Simulation summary

Formula & Space group & System & Functional & Calculated smallest direct gap [eV] & experimental value \\
\hline
ordered W$_{0.5}$Mo$_{0.5}$Se$_{2}$ & Pmmn & +1% uniaxial strain along [010] & GFN1-xTB (tight binding) & 1.406 & unstrained W0.5Mo0.5Se2 (alloy, P63/mmc): smallest direct gap = 1.6 eV (80 K, reflectance) \\
rutile GeO2 & P42/mnm & - & LDA & 1.487 & band gap = 4.68 eV (rutile, 10 K, optical absorption) \\